Calculations on cubic LAO (Pm-3m) (ε_biax = -2% in the (001) plane) with revPBE+D3(BJ) yield a volume of 11 Å³ per atom. Experiment gives unstrained LaAlO3 (Pm-3m) a volume of 11.11 Å³/atom (diffraction). With Tersoff (force field), we obtain for GeSi2 (P-3m1) (ε_biax = -3.6% in the (0001) plane) a volume of 20 Å³ per atom.